DFT results

Ta3Cu2 intermetallic in I4/mmm, No. 139 by r2SCAN+SOC -> density of states within about 0.2 eV of the Fermi level 0.546 states/eV per atom
Pt5Ge in C2/m by optB88-vdW -> density of states within about 0.2 eV of the Fermi level 0.891 states/eV per atom
TiAlO3 (titanium aluminum oxide) in R-3, No. 148, ε_biax = -0.5% in the (0001) plane by r2SCAN+D3(BJ)-ATM -> density of states within about 0.2 eV of the Fermi level 0.381 states/eV per atom, spin polarisation near the Fermi level 100 %, largest spin moment on one atom 0.725 μB, energy relative to the unstrained cell 0.662 meV/atom, mean in-plane stress, positive in tension -2.320 GPa
Y3Ru2Cu intermetallic in P4/mmm, No. 123 by rMGGAC -> density of states within about 0.2 eV of the Fermi level 0.568 states/eV per atom
Sc2SbSe in R-3m by mBEEF -> density of states within about 0.2 eV of the Fermi level 0.469 states/eV per atom, mean Fermi velocity 5.106 10⁵ m/s
PdNiSb (palladium nickel antimonide) in F-43m, No. 216, using the AuNiSb cell parameters by MS1 -> density of states within about 0.2 eV of the Fermi level 0.678 states/eV per atom, mean Fermi velocity 6.440 10⁵ m/s, largest spin moment on one atom 0.000 μB
VTi3C2N2 in P4/mmm, No. 123 by HSE06 -> density of states within about 0.2 eV of the Fermi level 0.339 states/eV per atom
SrAu2Sn2 intermetallic in I4/mmm, No. 139 by HSE06 -> density of states within about 0.2 eV of the Fermi level 0.353 states/eV per atom
Heusler MnCo2Si in Fm-3m, +3% biaxial strain in the (110) plane by SCAN -> density of states within about 0.2 eV of the Fermi level 0.302 states/eV per atom, mean Fermi velocity 5.358 10⁵ m/s, spin polarisation near the Fermi level 92.17 %, largest spin moment on one atom 3.195 μB [experiment: unstrained MnCo2Si (Heusler, Fm-3m): ordered moment = 3.57 μB (for Mn)]
IrNiSi4 (iridium nickel silicide) in R-3m, No. 166 by revTPSS -> density of states within about 0.2 eV of the Fermi level 0.219 states/eV per atom
bcc V, +1.5% axial strain along [111] at fixed cross-section by BLYP -> density of states within about 0.2 eV of the Fermi level 1.961 states/eV per atom, mean Fermi velocity 3.657 10⁵ m/s, Drude plasma energy (mean over directions) 7.826 eV, Drude plasma energy (in the basal plane) 7.813 eV, Drude plasma energy (along c) 7.850 eV, resistivity times mean free path, ρλ (mean over directions) 3.552 10⁻¹⁶ Ω m² [experiment: unstrained V (Im-3m): plasma energy = 4.9 eV (295 K, Drude fit), plasma energy = 4.92 eV (from infrared Drude fit, optical)]
RhPt5 intermetallic in C2/m, No. 12 by PBEsol -> density of states within about 0.2 eV of the Fermi level 1.816 states/eV per atom
MgY3N (magnesium yttrium nitride) in Pm-3m, No. 221 by LDA -> density of states within about 0.2 eV of the Fermi level 1.011 states/eV per atom
InGa2N2As in P3m1, No. 156, at 5 gigapascals by OFR2 -> density of states within about 0.2 eV of the Fermi level 0.086 states/eV per atom
In3Al2N4As in R3m, No. 160, ε_biax = -2% in the (10-10) plane by PBEsol -> density of states within about 0.2 eV of the Fermi level 0.055 states/eV per atom, energy relative to the unstrained cell 8.786 meV/atom, mean in-plane stress, positive in tension -4.419 GPa
Ni5Tl in Cmmm by PBEsol+SOC -> density of states within about 0.2 eV of the Fermi level 1.497 states/eV per atom, largest spin moment on one atom 0.326 μB, largest orbital moment on one atom, in size 0.035 μB